Calculated properties

At the MS2 level, Ga1 In1 Te2 (R-3m) shows a N(E) within ~0.2 eV of E_F of 0.398 states/eV per atom and a Fermi-surface average of v_F of 9.703 10⁵ m/s.
According to PW91, Ir1 Pt1 (P4/mmm) has a N(E) within ~0.4 eV of E_F of 1.388 states/eV per atom, a polarization-averaged intraband plasma energy of 8.276 eV, an in-plane Drude plasma frequency of 8.089 eV, a c-axis unscreened plasma energy of 8.637 eV, a ρ_0λ averaged over transport directions of 4.055 10⁻¹⁶ Ω m² and a ρλ perpendicular to the c-axis of 4.287 10⁻¹⁶ Ω m².
According to r²SCAN, C8 Hf3 Nb5 (Amm2) has a theoretical band gap of 0.00 eV.
At the AM05 level, As2 In3 P1(11-20) (P3m1) (t_film = 4.3 Å) shows a valence band maximum below the vacuum level of 5.15 eV.
At the PET-OMat-S (machine-learned potential) level, C1 Ge3 Si3 Sn1(010) (Cm) (t_film = 7.6 Å) shows a surface energy σ of 0.74 J/m^2.
According to GGA-PBE, Cl substituting for Te (site 3 of 4) in Hg5STe4 (R3m) (25% Cl) (remark: doubtful) has a lattice constant c of 56.34 angstrom.
According to PET-OMat-S (machine-learned potential), Mo2 Ni2 W1(100) (C2/m) (t_film = 15.9 Å) has a surface energy σ of 2.74 J/m^2.
At the PET-OMAD-S (machine-learned potential) level, Ga1 In1 Se1 Te1 (Ima2) shows a ΔE_f of -0.36 eV atom⁻¹.
According to r²SCAN, Co2 Ni1 Si6(100) (Immm) (t_film = 3.8 Å) (remark: doubtful: it includes the strain energy of another functional's geometry) has a surface energy σ of 1.76 J/m^2.
At the HSE level, Se1 Sn3 Te2(10-10) (P-3m1) (t_film = 11.3 Å) (remark: doubtful: the step to a band edge, which was taken from another method's bands, may not hold here) shows an electron affinity (EA) of 4.19 eV.
According to GGA-PBEsol, the point defect Ge_Al (site 3 of 3) in Al3 Zr1 (C2/m) (1 of 24 replaced) has a substitution energy E_sub of 0.06 eV.
According to PET-OMat-S (machine-learned potential), the point defect As_Se (site 1 of 2) in Pb4 S1 Se3 (R-3m) (1 of 12 replaced) has a substitution energy E_sub of 1.43 eV.
At the GGA-PBE level, Al4 Li5 (P-3m1) shows a ΔE_f of -0.20 eV atom⁻¹.
At the mBJ level, Al1 Li1 S2 (R3m) shows a theoretical largest gap near E_F of 2.609 eV and a theoretical energy gap between occupied and unoccupied states of 2.609 eV.
At the PET-MAD-S 1.6 (machine-learned potential) level, Pd1 Pt1 Te2 (R3m) shows a bulk modulus B of 51 GPa.
At the LAK level, Na2 Nb1 O6 Ta1 (R3) (remark: doubtful) shows a reciprocal of the direction-averaged inverse hole effective mass of 3.464 m0.
At the DFT-LDA level, a (010) thin film of Hf1 O4 V1 (approximately 13 Å in thickness, {110}-oriented in the parent tetragonal frame, sulfur in place of the outermost oxygen) shows a work function of 5.54 eV.
At the r²SCAN level, α-CaH2 shows a cell parameter a of 5.895 angstrom, a unit-cell parameter b of 3.558 angstrom, a lattice constant c of 6.772 angstrom, a theoretical density of 1.968 g/cm³, an average nearest-neighbor distance of 2.290 angstrom and a separation of the closest pair of atoms of 2.241 angstrom. Experimentally, it has a = 5.995, b = 3.598, c = 6.806 Å (293 K, diffraction, on the paper's own axes) and a density of 1.9 g/cm³ (orthorhombic, calculated from unit cell).
According to PBE+D3(BJ), the point defect In_Sn (site 3 of 3) in Hf1 S7 Se1 Sn3 (Pm) (1 of 6 replaced) has a theoretical largest gap near E_F of 0.329 eV and a theoretical energy gap between occupied and unoccupied states of 0.000 eV.
According to DFT-LDA, a two-dimensional (2D) nanosheet of Al3 Ga1 In2 Se4 Te2 has a theoretical band gap of 1.95 eV.
At the PW91 level, a sheet of HfSSe (P21/m) (2 layers) shows a valence band maximum below the vacuum level of 5.99 eV.
At the PBE+D3 level, As1 Bi4 Br1 Se4 (C2/m) (remark: doubtful: it includes the strain energy of another functional's geometry) shows a ΔE_f of -0.31 eV atom⁻¹.
At the GGA-PBEsol level, the point defect V_Nb^0 in C5 Hf3 Nb2 (C2/m) (30-atom supercell, referenced to the pure elements) (remark: doubtful: it relaxed to a cell whose proportions differ from the given one's by over 8%) shows an E_f of 7.63 eV.
According to PBE+D3(BJ), a two-dimensional (2D) nanosheet of S1 Se1 Zr1 (P3m1) (5L) has an energy of cleavage of 0.46 J/m^2.